DFT results

Q: What does TASK give for trigonal Pt₃As₂Se₉ (P31m)?
A: The theoretical TASK band gap indirectness (E_dir − Eg) is 0.00 eV.

Q: What does r²SCAN give for L12 Cu₃Au?
A: The transport spin polarisation Pt (negative for minority spin) is 0.00 %, the minimum plasma energy ħω_p over all directions is 7.58 eV, the plasma frequency maximized over polarization directions is 7.58 eV, the bulk resistivity times mean free path, ρ0λ is 9.4 10⁻¹⁶ Ω m², the product of bulk resistivity and mean free path along the most favourable axis is 9.4 10⁻¹⁶ Ω m² and the product of bulk resistivity and mean free path along the least favourable axis is 9.4 10⁻¹⁶ Ω m².

Task: estimate the HSE06 result for hexagonal scandium orthoaluminate (P6₃/mmc).
Answer: theoretical direct gap Eg^dir 6.31 eV, crystallographic density Dx 3.86 g/cm³ and ΔE vs. competing phases 23 meV atom⁻¹
In the lab, ScAlO3 (perovskite, Pnma) shows a density of 4.28 g/cm³.

Q: What does r²SCAN give for TiBeGe (P63/mmc)?
A: The shear elastic modulus is 98 GPa and the E is 236 GPa.

Task: estimate the r²SCAN result for tetragonal MnCo₃Al₂ (P4/mmm).
Answer: crystallographic density Dx 6.87 g/cm³, ΔE vs. competing phases 28 meV atom⁻¹, crystal binding energy relative to isolated atoms 4.49 eV/atom and electronic DOS g(EF) 0.34 per eV per atom

Task: estimate the r2SCAN+U result for orthorhombic Cu₂NiO₃ (Pmmn).
Answer: formation energy from the elements -0.92 eV/atom

Q: What does r2SCAN+rVV10, with independent particles give for tetragonal Mn₄Al₅Si₃ (P4mm)?
A: The thin-film extinction coefficient (k) at λ = 365 nm is 2.64 and the index of refraction of the film at 365 nm is 4.08.

Q: What does r2SCAN+rVV10 give for monoclinic CsYCd₂Te₄ (C2/m)?
A: The shear elastic modulus is 13 GPa and the E is 31 GPa.

Q: What does DD-r2SCANH with spin-orbit coupling give for trigonal MoTe₃O₉ (P31c)?
A: The bandgap difference (lowest direct − fundamental, DD-r2SCANH) is 0.05 eV.

Task: estimate the r²SCAN result for the (001) surface of Mg3Sb2 (P2/m).
Answer: ionization energy 4.33 eV
Measurements on Mg3Sb2 (P-3m1) find an ionisation energy of 3.8 eV (photoemission threshold).

Q: What does HSE06 give for monoclinic nitrosyl hexafluorophosphate (Cc)?
A: The theoretical E_gap is 4.71 eV.

Q: What does r2SCAN+U give for orthorhombic rhodium orthovanadate (Pnc2) (no spin)?
A: The crystallographic density Dx is 6.00 g/cm³.

Q: What does r²SCAN give for monoclinic SrPt₄P₆ (C2/c)?
A: The V/N is 17.4 A^3/atom.

Task: estimate the r2SCAN+rVV10 result for the (100) surface of Zn4In15GaO4N16 (P1).
Answer: surface energy σ 1.37 J/m²

Q: What does r2SCAN+U give for Mn2Ga3AlO8 (R-3m)?
A: The shear elastic modulus is 73 GPa and the E is 194 GPa.

Q: What does r²SCAN give for alpha-lanthanum metaborate?
A: The bulk elastic modulus is 128 GPa.

Q: What does r2SCAN+rVV10 give for Ag2Hg5GeS8 (Cm)?
A: The net spin moment is 0.00 μ_B/atom.

Q: What does r2SCAN+rVV10 give for cubic Ge₄Re₃Te₃ (Im3̄m)?
A: The formation energy from the elements is 0.10 eV/atom.

Q: What does r²SCAN give for rhombohedral CaCdHf₂O₆ (R3)?
A: The shear elastic modulus is 59 GPa and the E is 156 GPa.

Task: estimate the r2SCAN+U result for tetragonal CaThV₂O₈ (I4̄).
Answer: theoretical direct gap Eg^dir 3.40 eV

Q: What does Boltzmann equation in PET-MAD, on a structure that the potential relaxed and DFT didn't give for ZnSnN2 (Pmc21) (temperature: 300)?
A: The relative coherence contribution to the lattice thermal conductivity at 300 K (BTE, machine-learned potential) is 0.15 %, the fraction of the scattering of heat-carrying phonons arising from four-phonon (4ph) processes at 300 K in a Boltzmann transport calculation with a machine learning interatomic potential (MLIP) is 5.4 %, the Λ at κ_cum/κL = 0.5 (MLP-based phonon BTE, 300 K) is 263.3 nm, the κph(300 K) along a from Boltzmann transport with a machine-learned force field is 60.23 W/m·K, the BTE-calculated LTC along the b axis at 300 K using a machine-learning force field (MLFF) is 47.89 W/m·K and the lattice thermal conductivity along the c axis at 300 K (BTE, MLIP) is 55.43 W/m·K.

Task: estimate the r²SCAN result for orthorhombic Nb₃VNi₂ (Fmm2).
Answer: formation energy from the elements -0.12 eV/atom

Q: What does HSEsol give for tetragonal zinc(II) sulfide (P4₂/mnm)?
A: The theoretical E_gap is 3.43 eV.
As measured, ZnS (sphalerite, F-43m) has a band gap of 3.8 eV (p-type).

Q: What does r²SCAN give for orthorhombic titanium orthosilicate (Cmc2₁)?
A: The formation energy from the elements is -3.04 eV/atom.

Q: What does r²SCAN give for monoclinic Ca₂BiNbO₆ (P2₁/c)?
A: The net spin moment is 0.00 μ_B/atom.

Task: estimate the HSE06 result for orthorhombic CuGe₂O₅ (Pnma).
Answer: maximum on-site magnetic moment 0.76 μ_B and magnetisation μ0M 0.00 T

Task: estimate the r2SCAN+U result for Ni2Cr2Ge2O9 (P-3c1).
Answer: V/N 9.7 A^3/atom

Task: estimate the DEVSIM, from AMSET on HSE06's bands result for PbGe2O6 (P321) (carriers: electrons, level: amset-hse06, length: 40, thickness: 5, oxide: 1.5, gates: 1, supply: 1, off: -10).
Answer: on-state drain current per unit width of the n-channel device 896 μA/μm

Task: estimate the Boltzmann equation in r2SCAN+U, with Cs's mass set to 39 result for CsNiO2 (P-1) (temperature: 300, mass of: Cs, mass: 39.0).
Answer: r2SCAN+U BTE mode-averaged phonon linewidth normalized by frequency at 300 K with mass substitution on one element 2.30 %, coherence fraction κC/κL at 300 K (r2SCAN+U, BTE, one element's mass changed) 22.29 %, four-phonon scattering fraction for heat-carrying phonons at 300 K (BTE, r2SCAN+U, one element's mass changed) 8.0 % and phonon MFP at 50% κL accumulation at 300 K from the r2SCAN+U BTE with the atomic mass of one element modified 9.0 nm

Q: What does r2SCAN+rVV10 give for C40 TaSi2 (P6222)?
A: The V/N is 14.3 A^3/atom.
In experiments on TaSi2 (P6222), the volume is 14.47 Å³/atom (diffraction).

Q: What does r2SCAN+rVV10 give for NaN5 (C2/c) (gap: HSE06, wavelength: 589, thickness: 500)?
A: The theoretical Kane energy at the minimum direct band gap is 0.00 eV.

Q: What does r2SCAN+rVV10 give for orthorhombic BaSi₂PN₅ (P2₁2₁2₁)?
A: The formation energy from the elements is -1.29 eV/atom.